{"formula": "Sn2Si3", "sg": "No. 8", "case": "+1% biaxial strain in the (001) plane", "xc": "DFT-PBEsol", "a [Å]": 21.73, "b lattice parameter [Å]": 4.195, "c-axis length [Å]": 5.835, "density ρ [g/cm³]": 4.171, "mean distance to the closest neighbouring atom [Å]": 2.473, "shortest Sn–X distance (X in the first shell) [Å]": 2.580}
{"formula": "CuLi3O3", "sg": "No. 136", "xc": "DFT-PBE", "a [Å]": 8.771, "c-axis length [Å]": 3.611, "density ρ [g/cm³]": 3.165, "mean distance to the closest neighbouring atom [Å]": 1.885, "shortest Cu–X distance (X in the first shell) [Å]": 1.843, "maximum first-shell Cu–neighbour separation r_max [Å]": 1.892, "lab value": "a = 8.71, c = 3.58 Å (Li3AuO3 type, powder, X-ray diffraction), density 3.17 g/cm³ (Li3AuO3 type, powder)"}
{"formula": "Ba2TiSnO6", "sg": "P4/mmm", "case": "at 10 GPa", "xc": "DFT-PBEsol", "a [Å]": 3.988, "c-axis length [Å]": 7.940, "density ρ [g/cm³]": 7.063, "mean distance to the closest neighbouring atom [Å]": 2.125, "shortest Ti–X distance (X in the first shell) [Å]": 1.910, "maximum first-shell Ti–neighbour separation r_max [Å]": 1.994}
{"formula": "VTiO4", "sg": "No. 65", "case": "-3% uniaxial strain along [001]", "xc": "DFT-PBE", "a [Å]": 6.579, "b lattice parameter [Å]": 6.639, "c-axis length [Å]": 2.816, "density ρ [g/cm³]": 4.396, "mean distance to the closest neighbouring atom [Å]": 1.915, "shortest O–X distance (X in the first shell) [Å]": 1.905}
{"formula": "CoTmP2", "sg": "No. 129", "xc": "DFT-PBE", "a [Å]": 3.673, "c-axis length [Å]": 9.337}
{"formula": "AlGa2InP4", "sg": "No. 8", "case": "+2% biaxial strain in the (010) plane", "xc": "DFT-PBE", "a [Å]": 13.43, "b lattice parameter [Å]": 3.925, "c-axis length [Å]": 7.028, "density ρ [g/cm³]": 3.688, "mean distance to the closest neighbouring atom [Å]": 2.425, "shortest P–X distance (X in the first shell) [Å]": 2.392}
{"formula": "BiSbSeTe2", "sg": "C2/m", "case": "-3% biaxial strain in the (100) plane", "xc": "PBE+D3(BJ)", "a [Å]": 20.41, "b lattice parameter [Å]": 4.114, "c-axis length [Å]": 7.135, "density ρ [g/cm³]": 7.421, "mean distance to the closest neighbouring atom [Å]": 2.969, "shortest Te–X distance (X in the first shell) [Å]": 2.940}
{"formula": "MoV2TaCN3", "sg": "No. 156", "xc": "DFT-PBE", "a [Å]": 2.849, "c-axis length [Å]": 11.09, "density ρ [g/cm³]": 9.219, "mean distance to the closest neighbouring atom [Å]": 2.119}
{"formula": "Co3Te4", "sg": "No. 227", "xc": "DFT-PBE", "a [Å]": 10.56, "density ρ [g/cm³]": 7.756, "mean distance to the closest neighbouring atom [Å]": 2.463, "shortest Te–X distance (X in the first shell) [Å]": 2.423, "maximum first-shell Te–neighbour separation r_max [Å]": 2.563}
{"formula": "Hf3TiSe4Te4", "case": "sheet", "xc": "DFT-PBE", "a [Å]": 7.635, "mean distance to the closest neighbouring atom [Å]": 2.701, "thickness t measured between outermost atomic centres [Å]": 3.390}
{"formula": "MgScGe2", "sg": "Amm2", "case": "-0.8% biaxial strain in the (001) plane", "xc": "DFT-PBEsol", "a [Å]": 3.716, "b lattice parameter [Å]": 4.008, "c-axis length [Å]": 10.01, "density ρ [g/cm³]": 4.777, "mean distance to the closest neighbouring atom [Å]": 2.660, "shortest Sc–X distance (X in the first shell) [Å]": 2.766}
{"formula": "Nb2TiN3", "sg": "No. 139", "case": "-2% uniaxial strain along [110]", "xc": "DFT-PBE", "a [Å]": 3.064, "c-axis length [Å]": 13.14, "density ρ [g/cm³]": 7.424, "mean distance to the closest neighbouring atom [Å]": 2.129, "shortest N–X distance (X in the first shell) [Å]": 2.115, "maximum first-shell N–neighbour separation r_max [Å]": 2.237}
{"formula": "NbTiN2", "sg": "No. 123", "case": "-0.8% biaxial strain in the (001) plane", "xc": "DFT-PBEsol", "a [Å]": 3.023, "c-axis length [Å]": 4.301, "density ρ [g/cm³]": 7.130, "mean distance to the closest neighbouring atom [Å]": 2.138, "shortest N–X distance (X in the first shell) [Å]": 2.138, "maximum first-shell N–neighbour separation r_max [Å]": 2.150}
{"formula": "orthorhombic ScLaO3", "case": "-1% biaxial strain in the (001) plane", "xc": "DFT-PBEsol", "a [Å]": 5.715, "b lattice parameter [Å]": 7.966, "c-axis length [Å]": 5.690, "density ρ [g/cm³]": 5.945, "mean distance to the closest neighbouring atom [Å]": 2.140, "shortest Sc–X distance (X in the first shell) [Å]": 2.083, "lab value": "ScLaO3 (Pnma): a = 5.794, b = 8.095, c = 5.678 Å (295 K, on the paper's own axes); unstrained ScLaO3 (perovskite, Pnma): density 5.786 g/cm³ (from unit-cell volume)"}
{"formula": "VLaO3", "sg": "No. 221", "xc": "DFT-PBEsol", "a [Å]": 3.842, "density ρ [g/cm³]": 6.966, "mean distance to the closest neighbouring atom [Å]": 2.080, "lab value": "a = 3.91 Å (diffraction)"}
{"formula": "Al10MnTa", "sg": "No. 149", "xc": "DFT-PBEsol", "a [Å]": 4.880, "c-axis length [Å]": 8.785, "density ρ [g/cm³]": 4.635, "mean distance to the closest neighbouring atom [Å]": 2.698}
{"formula": "TlV2O5", "sg": "No. 31", "xc": "PBE+U", "a [Å]": 3.721, "b lattice parameter [Å]": 6.256, "c-axis length [Å]": 11.34}
{"formula": "Cr2Rb2Cs2O5", "sg": "No. 15", "xc": "PBE+U", "a [Å]": 7.570, "b lattice parameter [Å]": 18.05, "c-axis length [Å]": 7.401, "β (conventional cell) [deg]": 101.8}
{"formula": "Co6ZrGe6", "sg": "No. 191", "case": "+3% biaxial strain in the (0001) plane", "xc": "DFT-PBE", "a [Å]": 5.219, "c-axis length [Å]": 7.647, "density ρ [g/cm³]": 8.106, "mean distance to the closest neighbouring atom [Å]": 2.448, "shortest Co–X distance (X in the first shell) [Å]": 2.432, "maximum first-shell Co–neighbour separation r_max [Å]": 2.699, "lab value": "unstrained Co6ZrGe6 (P6/mmm): a = 5.061, c = 7.808 Å (single crystal, X-ray diffraction), density 8.45 g/cm³"}
{"formula": "GaAuCa2O4", "sg": "No. 123", "xc": "DFT-PBE", "a [Å]": 4.151, "c-axis length [Å]": 6.379, "density ρ [g/cm³]": 6.207, "mean distance to the closest neighbouring atom [Å]": 2.209}
{"formula": "NiY3C4", "sg": "No. 71", "xc": "DFT-PBE", "a [Å]": 3.755, "b lattice parameter [Å]": 4.545, "c-axis length [Å]": 12.75}
{"formula": "ZnIr4Zr", "sg": "No. 216", "case": "at 3 GPa", "xc": "DFT (LDA)", "a [Å]": 7.222, "density ρ [g/cm³]": 16.32, "mean distance to the closest neighbouring atom [Å]": 2.693, "shortest Zn–X distance (X in the first shell) [Å]": 2.993, "maximum first-shell Zn–neighbour separation r_max [Å]": 3.127, "relative change in volume ΔV/V0 [%]": -1.083}
{"formula": "B19 PdTi", "case": "+3% uniaxial strain along [010]", "xc": "DFT-PBE", "a [Å]": 4.539, "b lattice parameter [Å]": 2.883, "c-axis length [Å]": 4.864, "density ρ [g/cm³]": 8.049, "mean distance to the closest neighbouring atom [Å]": 2.736, "shortest Pd–X distance (X in the first shell) [Å]": 2.736, "lab value": "PdTi (Pmma): a = 4.56 Å (powder, X-ray diffraction, on the paper's own axes)"}
{"formula": "Janus SnSSe", "case": "at 3 GPa", "xc": "PBE+D3(BJ)", "a [Å]": 3.716, "c-axis length [Å]": 5.595, "density ρ [g/cm³]": 5.702, "mean distance to the closest neighbouring atom [Å]": 2.623, "shortest Se–X distance (X in the first shell) [Å]": 2.679, "maximum first-shell Se–neighbour separation r_max [Å]": 2.679}
{"formula": "nitratine (NaNO3)", "xc": "DFT (r2SCAN)", "a [Å]": 5.066, "density ρ [g/cm³]": 2.345, "mean distance to the closest neighbouring atom [Å]": 1.480, "lab value": "a = 5.072, c = 16.834 Å (diffraction), density 2.257 g/cm³ (given as specific gravity)"}
{"formula": "ZrHf4O10", "sg": "No. 12", "case": "at 10 GPa", "xc": "DFT-PBEsol", "a [Å]": 11.66, "b lattice parameter [Å]": 3.516, "c-axis length [Å]": 8.612, "density ρ [g/cm³]": 10.43, "mean distance to the closest neighbouring atom [Å]": 2.146, "shortest Hf–X distance (X in the first shell) [Å]": 2.141}
{"formula": "WTaC2", "sg": "No. 156", "case": "-2.4% uniaxial strain along [1-100]", "xc": "DFT-PBE", "a [Å]": 3.252, "c-axis length [Å]": 5.801, "density ρ [g/cm³]": 12.00, "mean distance to the closest neighbouring atom [Å]": 2.039, "shortest C–X distance (X in the first shell) [Å]": 2.006, "maximum first-shell C–neighbour separation r_max [Å]": 2.089}
{"formula": "Ir4YSrC4", "sg": "No. 22", "xc": "DFT-PBEsol", "a [Å]": 6.399, "b lattice parameter [Å]": 9.323, "c-axis length [Å]": 9.436, "density ρ [g/cm³]": 11.72, "mean distance to the closest neighbouring atom [Å]": 2.165, "shortest Ir–X distance (X in the first shell) [Å]": 1.976}
{"formula": "MoF3", "sg": "No. 167", "xc": "DFT-PBEsol", "a [Å]": 5.347, "c-axis length [Å]": 14.29, "density ρ [g/cm³]": 4.307, "mean distance to the closest neighbouring atom [Å]": 2.034, "lab value": "a = 5.208, c = 14.407 Å (diffraction), density 4.64 g/cm³ (hexagonal, 298 K)"}
{"formula": "simple cubic Sn", "case": "at 8 GPa", "xc": "DFT-PBEsol", "a [Å]": 2.918, "density ρ [g/cm³]": 7.935, "mean distance to the closest neighbouring atom [Å]": 2.918, "shortest Sn–X distance (X in the first shell) [Å]": 2.918, "maximum first-shell Sn–neighbour separation r_max [Å]": 2.918, "relative change in volume ΔV/V0 [%]": -10.39, "lab value": "Sn (white tin (β, body-centred tetragonal), I41/amd) at ambient pressure: density 7.3 g/cm³"}
{"formula": "Ba2Fe4P3Br3", "sg": "Amm2", "xc": "DFT-PBEsol", "a [Å]": 5.175, "b lattice parameter [Å]": 7.702, "c-axis length [Å]": 13.30, "density ρ [g/cm³]": 5.206, "mean distance to the closest neighbouring atom [Å]": 2.463, "shortest P–X distance (X in the first shell) [Å]": 2.225}
{"formula": "Ga3AlAs4", "sg": "P3m1", "case": "+1.2% uniaxial strain along [0001]", "xc": "DFT (r2SCAN)", "a [Å]": 3.990, "c-axis length [Å]": 13.33, "density ρ [g/cm³]": 4.841, "mean distance to the closest neighbouring atom [Å]": 2.455, "shortest Al–X distance (X in the first shell) [Å]": 2.452, "maximum first-shell Al–neighbour separation r_max [Å]": 2.486}